Calculated properties

Calculations on Mo2SSe3 in P-6m2 (-0.75% (0001) biaxial strain) with GFN1-xTB (tight binding) (remark: doubtful: it relaxed to a cell whose proportions differ from the given one's by over 8%) yield a conduction-band effective mass of 1.67 m₀.
Calculations on Ba2SrO3 in P-3m1 with rigid-ion Morse (force field) yield a Voigt–Reuss–Hill shear modulus of 32.43 GPa, an E_Hill of 82.96 GPa, a C11 of 102.3 GPa, a C12 of 35.46 GPa, a C13 of 49.21 GPa and a C33 of 91.26 GPa.
Calculations on fergusonite YNbO4 in C2/c (+2.25% uniaxial strain along [001], other dimensions held) with vdW-DF yield a hole conductivity effective mass (directional harmonic mean) of 2.071 m₀, a strain energy Es of 4.430 meV per atom and a uniaxial stress (+ tensile, − compressive) of 4.787 GPa.
With GW (G0W0 from LDA), we obtain for rock-salt BaSe (at 1 gigapascals) a calculated VBM–CBM gap of 3.0 eV. As measured, BaSe (NaCl type, Fm-3m) at ambient pressure has a band gap of 3.42 eV (single crystal, 2 K, indirect, X conduction band to Γ valence band).
With r2SCAN, we obtain for Y4As2S3 in P-6m2 a ΔEf of -1.9 eV per atom.
Calculations on Hf2ZrTaO8 in Pmm2 (+1% biaxial strain in the (001) plane) with PBE yield a strain energy Es of 3.655 meV per atom and an average in-plane normal stress (+ tensile, − compressive) of 5.486 GPa.
With HSE06@PBE, we obtain for Zn2SnGeO6 in R3 (-1% (0001) biaxial strain) a calculated minimum direct energy gap of 3.622 eV.
Calculations on BaSrF4 in P4/nmm (-0.5% (001) biaxial strain) with HSE06@PBE yield a calculated VBM–CBM gap of 8.9 eV.
With PET-OMat-S (machine-learned potential), we obtain for Ga7P4As3 in R3m (remark: without LO-TO splitting) a highest phonon wavenumber at q = 0 (without LO–TO splitting) of 361 cm-1.
Calculations on PtCoSi2 in Pmn21 with PBEsol yield a ΔEf of -0.7 eV per atom.
With PBE, we obtain for HfNbTi2O8 in Pmmm (+1% biaxial strain in the (100) plane) a magnetic moment per atom of 0.0 μB per atom.
Calculations on B2 KI (+0.8% (110) biaxial strain) with rSCAN (remark: doubtful) yield a hole conductivity effective mass (directional harmonic mean) of 0.844 m₀.
With r²SCAN+rVV10, we obtain for CdIn2GeO6 in P-6m2 an electronic DOS in a window of about ±0.2 eV centered on the Fermi energy of 0.074 states/eV per atom.
With PBEsol, we obtain for ScNbH2 in Pmmm an electronic DOS in a window of about ±0.2 eV centered on the Fermi energy of 0.468 states/eV per atom.
Calculations on LaMg2Al3 in P6/mmm with PBEsol yield a calculated VBM–CBM gap of 0.0 eV.
With PBEsol, we obtain for NbWO5 in Amm2 a ΔEf of -2.4 eV per atom.
Calculations on ScB3N4 in Imm2 (at 3 gigapascals) with GFN1-xTB (tight binding) yield a volume per atom of 9 Å3/atom.
With PBEsol, we obtain for MgZnO2 in P3m1 a softest optical mode frequency at q = 0 (negative if unstable) of 130.8 cm-1, an average high-frequency dielectric constant of 3.802 and a long-wavelength index of refraction (isotropic average) of 1.950.
With Stillinger-Weber (force field), we obtain for Cd5Hg2SeTe6 in Imm2 (+3% (001) biaxial strain) a strain energy Es of 10.76 meV per atom and an average in-plane normal stress (+ tensile, − compressive) of 1.702 GPa.
With PBE+U, we obtain for NiBiAsO5 in P-1 a volume per atom of 14 Å3/atom. In experiments on it, the volume is 12.98 Å³/atom (diffraction).
With PBEsol, we obtain for HfMoFe2Sb2 in R3m (+1.5% (0001) biaxial strain) a lattice parameter a of 4.250 Å, a c-axis length of 20.07 Å, a ρ of 9.992 g/cm³, a mean NN distance of 2.468 Å, a shortest Hf–neighbor distance in the first coordination shell of 2.593 Å and a longest Hf bond length in the first coordination shell of 2.993 Å.
With PBE, we obtain for ZrSi2CGe2 in Cm a volume per atom of 18 Å3/atom.
With r2SCAN, we obtain for SiGe5N8 in Pm a volume per atom of 12 Å3/atom.
Calculations on AuLi2AsTe4 in P-42m with r2SCAN (remark: doubtful: it includes the strain energy of another functional's geometry) yield a ΔEf of -0.3 eV per atom.